- monoclinic ordered La<sub>4</sub>Sb<sub>1.5</sub>P<sub>1.5</sub> (C2, No. 5): r²SCAN+rVV10 volume 29.2 Å³/atom
- monoclinic Ag<sub>5</sub>Zn<sub>2</sub>Ga<sub>5</sub> (C2/m, No. 12): r2SCAN volume 17.5 Å³/atom
- FePd2Au3 (P-1): r2SCAN volume 15.9 Å³/atom
- hexagonal Y<sub>2</sub>MgN (P6<sub>3</sub>/mmc, No. 194): r2SCAN volume 22.1 Å³/atom
- Cs3TlMg2Br8 (P-3m1): r²SCAN+rVV10 volume 39.2 Å³/atom
- orthorhombic CrRu<sub>3</sub>P<sub>2</sub> (Pmc2<sub>1</sub>, No. 26): r2SCAN volume 13.2 Å³/atom
- tetragonal Ba<sub>4</sub>Pd<sub>2</sub>Pt (I-42d, No. 122): r2SCAN volume 33.2 Å³/atom
- tetragonal YPd<sub>2</sub>F<sub>11</sub> (I4/mcm, No. 140): r2SCAN volume 13.6 Å³/atom
- monoclinic Ca<sub>6</sub>(Te<sub>2</sub>O<sub>6</sub>)(TeO<sub>3</sub>)<sub>2</sub>Br<sub>4</sub> (C2/m, No. 12): r2SCAN volume 18.1 Å³/atom
- rhombohedral La<sub>5</sub>Zr<sub>3</sub>N<sub>8</sub> (R-3m, No. 166): r2SCAN volume 15.6 Å³/atom
- monoclinic Pd<sub>4</sub>Au<sub>2</sub>Bi<sub>3</sub> (C2/m, No. 12): r2SCAN volume 20.2 Å³/atom
- monoclinic K<sub>2</sub>Zn(NH<sub>2</sub>)<sub>4</sub> (P2<sub>1</sub>/c, No. 14): r2SCAN volume 10.8 Å³/atom
- Al2SnOCl6 (P2_1/c): r²SCAN+rVV10 volume 25.9 Å³/atom [experiment: volume 27.21 Å³/atom (diffraction)]
- monoclinic Ni<sub>2</sub>Pt<sub>8</sub>Ga (C2/m, No. 12): r2SCAN volume 14.5 Å³/atom
- tetragonal TaRhIrZn (I-4m2, No. 119): r2SCAN volume 14.7 Å³/atom
- tetragonal PrNi<sub>2</sub>Sn<sub>2</sub> (I4/mmm, No. 139): r2SCAN volume 20.4 Å³/atom
- tetragonal Ba<sub>2</sub>YbTaO<sub>6</sub> (I4/m, No. 87): r2SCAN volume 14.8 Å³/atom [experiment: Ba2YbTaO6 (Fm-3m): volume 14.77 Å³/atom (diffraction)]
- orthorhombic KPt<sub>5</sub>Ge<sub>2</sub> (Immm, No. 71): r2SCAN volume 17.7 Å³/atom
- monoclinic La<sub>3</sub>Pt<sub>2</sub>Zn<sub>4</sub> (C2/m, No. 12): r2SCAN volume 22.4 Å³/atom
- tetragonal Cs<sub>11</sub>LiMn<sub>4</sub>O<sub>16</sub> (I-42m, No. 121): r²SCAN+U volume 21.4 Å³/atom
- thulium nickel borocarbide (I4/mmm): r2SCAN volume 10.5 Å³/atom
- cubic Na<sub>2</sub>LiCrH<sub>6</sub> (Fm-3m, No. 225): r2SCAN volume 9.8 Å³/atom
- orthorhombic Y<sub>2</sub>Cu<sub>2</sub>In (Cmmm, No. 65): r2SCAN volume 21.4 Å³/atom
- orthorhombic Ca<sub>6</sub>Zn<sub>5</sub>Sn (Immm, No. 71): r2SCAN volume 25.1 Å³/atom